Computed values

Al₂Se₃ (Cc, #9), +2% (001) biaxial strain, out-of-plane dimension fixed; r2SCAN; ε_s 8
Nb₂Ni₃Co (R3̄m, #166); PET-MAD-S 1.6 (machine-learned potential); lowest Γ-point phonon frequency excluding acoustic modes (imaginary reported as negative) -30.21 cm⁻¹
Cs₅AuBr₄ (I4/mmm, #139); PET-OMat-S (machine-learned potential); second-order elastic constant C44 3.21 GPa; polycrystalline Poisson's ratio ν (Hill average) 0.294; longitudinal wave velocity of the polycrystalline aggregate 2.102 km/s; v_t (polycrystal) 1.135 km/s; θ_D from elastic constants 101.9 K
In₂GaAlSb₄ (I4̄, #82); PET-MAD-S 1.6 (machine-learned potential); E_form -0.2 eV atom⁻¹
Ga₄NP₂Sb (P3m1, #156); PBEsol; lowest Γ-point phonon frequency excluding acoustic modes (imaginary reported as negative) 42.02 cm⁻¹
LiO (C2/m); GAM; volume 9 Å³ per atom [measured: LiO (P63/mmc): volume 8.37 Å³/atom (diffraction)]
SnZrCl₆ (R3̄, #148), ε_[0001] = +1.6%, uniaxial; PBEsol; volume 27 Å³ per atom
delafossite AgAlO2 (R-3m); r2SCAN (remark: without LO-TO splitting); top zone-centre optical mode 713 cm⁻¹ [measured: highest zone-centre phonon 711 cm⁻¹ (3-layer polytype, powder, Raman)]
α-BeO, strained +1.8% in shear between [0001] and [11̄00]; GLLB-SC; calculated direct gap E_g,dir 11.26 eV [measured: unstrained BeO (bromellite, P63mc): band gap 10.2 eV]
AgAlTe₂ (Pmn2₁, #31), +1.6% (100) biaxial strain, out-of-plane dimension fixed; SCAN+rVV10 (remark: doubtful: the gap is so narrow that the bands may be crossed or inverted); calculated E_gap 0.1 eV [measured: unstrained AgAlTe2 (I-42d): band gap 2.27 eV]
Fe₂PtPd (P4/mmm, #123), +2.4% (001) biaxial strain, out-of-plane dimension fixed; HISS (remark: doubtful: it relaxed to a cell whose proportions differ from the given one's by over 8%); lowest Γ-point phonon frequency excluding acoustic modes (imaginary reported as negative) 118.4 cm⁻¹
CaF2-type FeSi₂, (111) plane strained biaxially by +1%; r2SCAN-L; calculated E_gap 0.0 eV [measured: unstrained FeSi2 (β, Cmce): band gap 0.85 eV (direct, approximate)]
ZrRh₂Ga (I4/mmm, #139); HSE06; volume 15 Å³ per atom
TaW₂N₃ (R32, #155); MS-B86bl; N(E) within ~0.2 eV of E_F 0.453 states/eV per atom
CaPbF₆ (R3̄, #148); PET-MAD-S 1.6 (machine-learned potential); G_VRH 10.00 GPa; isotropic Young's modulus in the Voigt–Reuss–Hill (VRH) scheme 20.37 GPa; second-order elastic constant C11 18.99 GPa; second-order elastic constant C12 -9.47 GPa; second-order elastic constant C13 10.68 GPa; second-order elastic constant C33 37.42 GPa
GdCuO₂ (P6₃/mmc, #194); r2SCAN (remark: without LO-TO splitting); top zone-centre optical mode 726 cm⁻¹
CsOsF₆ (R3̄m, #166), strained +3.6% in shear between [11̄00] and [112̄0]; PBEsol; highest spin moment of any atom 1.586 Bohr magnetons; energy relative to the unstrained structure 0.551 meV atom⁻¹; shearing stress (τ) 0.261 GPa
MoZnSb (I4mm, #107); r2SCAN; N(E) within ~0.2 eV of E_F 0.770 states/eV per atom; average band velocity magnitude at E_F 2.670 10⁵ m/s; polarization-averaged intraband plasma energy 3.262 eV; ω_p (basal plane) 3.486 eV; intraband plasma frequency ω_p (E ∥ c) 2.761 eV; product of resistivity and electron mean free path, averaged over directions 14.00 10⁻¹⁶ Ω m²
CuRh₃ (P4/mmm, #123), lattice fixed to that of IrRh₃; r2SCAN; resistivity–mean free path product in the basal plane 5.562 10⁻¹⁶ Ω m²; ρλ figure of merit for c-axis transport 7.742 10⁻¹⁶ Ω m²
ZnHg₂SeTe₂ (P3m1, #156); LDA (remark: without LO-TO splitting); top zone-centre optical mode 192 cm⁻¹
wurtzite ZnS (P6₃mc, #186), ε = +2.4% along [112̄0], all other strain components zero; MS-PBEl; calculated E_gap 2.4 eV [measured: unstrained ZnS (2H, P63mc): band gap 3.91 eV (2 K, gap at Gamma)]
In3Al3PSb5 (P3m1); MACE-MPA-0 (machine-learned potential); second-order elastic constant C44 18.89 GPa; polycrystalline Poisson's ratio ν (Hill average) 0.307; H_V (empirical estimate) 3.203 GPa; longitudinal wave velocity of the polycrystalline aggregate 4.019 km/s; v_t (polycrystal) 2.121 km/s; θ_D from elastic constants 224.1 K
MgCd2Te3 (Cmc21), -2.25% uniaxial strain along [001], other dimensions held; r2SCAN; energy relative to the unstrained structure 3.768 meV atom⁻¹; uniaxial stress (tension positive) -1.558 GPa
MoVB₄ (Immm, #71); r2SCAN; E_form -0.5 eV atom⁻¹
Ca₂BiSbO₆ (R3, #146); PBEsol; G_VRH 52.10 GPa; isotropic Young's modulus in the Voigt–Reuss–Hill (VRH) scheme 136.8 GPa; second-order elastic constant C11 218.6 GPa; second-order elastic constant C12 108.8 GPa; second-order elastic constant C13 86.81 GPa; second-order elastic constant C33 138.8 GPa
MnBeZn₂O₄ (I4̄2m, #121), ε_[110] = -0.8%, uniaxial; MS1; net spin moment 0.6 μB/atom
SnGe₃SeTe₃ (Pm, #6), (001) plane strained biaxially by -0.5%; r2SCAN+rVV10+SOC; volume 28 Å³ per atom
Mg₅CdTe₆ (P31m, #157); TPSS (remark: doubtful: it includes the strain energy of another functional's geometry); E_form -0.8 eV atom⁻¹
CaCdF₄ (I4₁/amd, #141); AK13; conduction-band effective mass 0.80 m0
NbTiC (P4/nmm, #129); PBEsol (remark: doubtful); 300 K lattice-scattering resistivity in the basal plane 26.09 μΩ-cm
BeGaAlTe4 (I-4); HSE06; lowest Γ-point phonon frequency excluding acoustic modes (imaginary reported as negative) 72.50 cm⁻¹
ordered In₀.₅Ga₀.₅N (Cm, #8); HSE12s; calculated E_gap 1.7 eV [measured: In0.5Ga0.5N (alloy, wurtzite, P63mc): band gap 1.75 eV (film, 295 K, optical absorption)]